DFT results

Ca2YAgSe4 in P2/m, monoclinic | DFT (LDA) (remark: doubtful) | conduction-band effective mass: 0.39 mₑ
rhombohedral antimony in R-3m, rhombohedral | HSE12 (remark: without LO-TO splitting) | top zone-centre optical mode: 173 cm⁻¹ [experimental value: highest zone-centre phonon = 150.1 cm⁻¹ (rhombohedral beta-antimony, Raman microscopy)]